Calculated properties

Ga4In2PtPdLa2 in C222, #21 / r2SCAN+D3(BJ) / DOS within ~0.4 eV of EF: 0.434 states/eV per atom / energy of mixing ΔE_mix (reference states: LaPdInGa2 and LaPtInGa2, both in space group I-4m2): -0.662 meV per atom
Nb6C2O3N in Cm, #8 / PBEsol / DOS within ~0.4 eV of EF: 0.378 states/eV per atom / G_VRH: 132.3 GPa / VRH-averaged elastic modulus E: 340.9 GPa / highest phonon frequency at q = 0 for the cell used in the calculation: 711.5 cm⁻¹ / energy of mixing ΔE_mix (reference states: Nb3CN2 and Nb3CO2, both in space group Amm2): -24.49 meV per atom / Poisson's ratio νH in the Hill approximation: 0.288
SnAlSc6C2 in Fm-3m, #225 / PBEsol / DOS within ~0.4 eV of EF: 0.343 states/eV per atom / G_VRH: 89.40 GPa / VRH-averaged elastic modulus E: 210.3 GPa / highest phonon frequency at q = 0 for the cell used in the calculation: 542.0 cm⁻¹ / energy of mixing ΔE_mix (reference states: Sc3AlC and Sc3SnC, both in space group Pm-3m): -17.08 meV per atom / Poisson's ratio νH in the Hill approximation: 0.176
La5ScRh2Zn4 in I4mm / PBEsol / DOS within ~0.4 eV of EF: 0.889 states/eV per atom / highest phonon frequency at q = 0 for the cell used in the calculation: 180.7 cm⁻¹
Bi10SrBa in C2/m, #12, under +6.75% shear between [010] and [100] / vdW-DF-cx / DOS within ~0.4 eV of EF: 0.521 states/eV per atom
Pt3Si in I4/mcm, #140 / optPBE-vdW / DOS within ~0.4 eV of EF: 0.403 states/eV per atom / highest phonon frequency at q = 0 for the cell used in the calculation: 375.4 cm⁻¹
Zr3N in P6322, #182 / HSE06 / DOS within ~0.4 eV of EF: 0.393 states/eV per atom
GaP2 in Pa-3, #205 / LDA (remark: doubtful) / DOS within ~0.4 eV of EF: 0.429 states/eV per atom
WMo2Cr3B6 in C2, #5 / rev-vdW-DF2 / DOS within ~0.4 eV of EF: 0.617 states/eV per atom
Sn2Ta2S7Se in P3m1, #156 / optB88-vdW / DOS within ~0.4 eV of EF: 0.321 states/eV per atom
CoIr5 in P4/mmm, #123 / optB88-vdW / DOS within ~0.4 eV of EF: 1.069 states/eV per atom / maximum local spin moment: 1.089 Bohr magnetons
ZnIrSr2 in Cm, #8 / SCAN+rVV10 / DOS within ~0.4 eV of EF: 0.555 states/eV per atom
MoSnO4 in I41md, #109 / PBEsol+SOC (remark: not the ground state) / DOS within ~0.4 eV of EF: 0.263 states/eV per atom / maximum local spin moment: 1.629 Bohr magnetons / largest orbital moment magnitude on any atom: 0.062 Bohr magnetons
Ba2Br5 in Ibam, #72, (001)-plane biaxial strain: -0.75% / vdW-DF-cx / DOS within ~0.4 eV of EF: 0.229 states/eV per atom
CrTiN in P4/nmm, #129 / r2SCAN+rVV10 / DOS within ~0.4 eV of EF: 0.515 states/eV per atom
Pt4AlGa3Ge4 in P-43m, -1% uniaxial strain along [001] / HSE06 / DOS within ~0.4 eV of EF: 0.255 states/eV per atom / E_strain: 0.306 meV per atom / uniaxial normal stress (compression negative): -0.561 GPa
BiSn6Au3Sb2 in C2/m, #12, +1.5% uniaxial deformation along [001] / MVS / DOS within ~0.4 eV of EF: 0.414 states/eV per atom
AlRuZr6C4 in P-6m2, #187 / HSE06 / DOS within ~0.4 eV of EF: 0.288 states/eV per atom
W2TiN3 in P63mc, #186 / rSCAN / DOS within ~0.4 eV of EF: 0.515 states/eV per atom
Sc2C (discandium carbide) in Fd-3m, #227, in the Hf2C lattice / r²SCAN / DOS within ~0.4 eV of EF: 0.617 states/eV per atom
HfSi2GeS8 in Cmm2 / LDA / DOS within ~0.4 eV of EF: 0.250 states/eV per atom
Pt3Ag3Y2P2 in Fmm2, #42 / TM / DOS within ~0.4 eV of EF: 0.403 states/eV per atom / energy of mixing ΔE_mix (reference states: YPt3P and YAg3P, both in space group P4mm): 82.07 meV per atom
AuRu2Y3 in P4/mmm, #123 / WC / DOS within ~0.4 eV of EF: 0.527 states/eV per atom
magnesiocoulsonite (V2MgO4), (001)-plane biaxial strain: +1% / PBEsol (remark: not the ground state) / DOS within ~0.4 eV of EF: 0.641 states/eV per atom / spin polarisation in the vicinity of the Fermi level: 74.40 % / maximum local spin moment: 1.515 Bohr magnetons / E_strain: 0.932 meV per atom / mean in-plane stress (negative in compression): 1.128 GPa [observed: V2MgO4 (Fd-3m): ordered moment 0.47 μB (for V, the component along c, at a low temperature, by neutron diffraction, on a single crystal)]